compound; symmetry; experiment; functional; remark; result
Ti3AlC2; P63/mmc; longitudinal speed of sound = 8880 m/s (312 MAX phase), transverse speed of sound = 5.44 km/s (polycrystal, ultrasonic pulse-echo), Debye temperature = 758 K (polycrystal, from elastic constants, ultrasonic pulse-echo); r²SCAN+rVV10; -; "longitudinal sound velocity 9.16 km s⁻¹; v_T 5.73 km s⁻¹; θ_Debye 807 K"
LaPt; Cmcm; formation enthalpy = -199 kJ/mol (298 K, high temperature calorimetry); HSEsol; -; enthalpy of formation -1.24 eV per atom
Ni3B; Pnma; formation enthalpy = -88.9 kJ/mol (orthorhombic, 298 K); PET-OMATPES (a learned potential that was trained on r²SCAN), at its own relaxed structure and not DFT's; -; enthalpy of formation -0.24 eV per atom
211 MAX phase Ti2AlC; -; -; optB88-vdW; -; atomic volume 13.9 Å^3/atom
Ca2N; R-3m; a = 3.627, c = 18.972 Å (298 K, diffraction); rev-vdW-DF2; -; "unit-cell parameter a 3.573 angstrom; cell length c 18.983 angstrom"
La10OSe14; I41/acd; volume = 26.52 Å³/atom (153 K, diffraction); HSE06+D3; -; atomic volume 25.5 Å^3/atom
ferberite (FeWO4); -; ordered moment = 4.75 μB (for Fe, at 30 K, by neutron diffraction, on a powder); BLYP; -; m_spin(Fe) 3.33 μB
fluorite EuF2; -; static permittivity = 7.7 (298 K, at 1-300 kHz); PBEsol+U; on the crystal relaxed again in that, with a U of 8.8 eV on Eu; ε_s 8.6
rock-salt EuTe; -; bulk modulus = 40 GPa; HSE06+D3; -; bulk modulus B 40 GPa
BiCu3S3; P212121; volume = 19.26 Å³/atom (diffraction); OFR2; -; atomic volume 18.5 Å^3/atom
wurtzite CdSe; P63mc; shear modulus = 15.3 GPa, Young's modulus = 50 GPa, Poisson's ratio = 0.37, C11 = 74 GPa (hexagonal, class 6mm), C12 = 45.2 GPa (hexagonal, point group 6mm, single crystal), C13 = 39.26 GPa (single crystal, 300 K); r2SCAN meta-GGA; -; "G (polycrystalline average) 15.0 GPa; Young's modulus of a randomly oriented polycrystal 40.9 GPa; orientation-averaged Poisson's ratio 0.367; elastic constant C11 72.4 GPa; elastic constant C12 43.7 GPa; elastic constant C13 37.0 GPa"
Na2Ti2As2O; I4/mmm; -; LAK; in its own antiferromagnetic order; net magnetic moment μ 0.00 μ_B/atom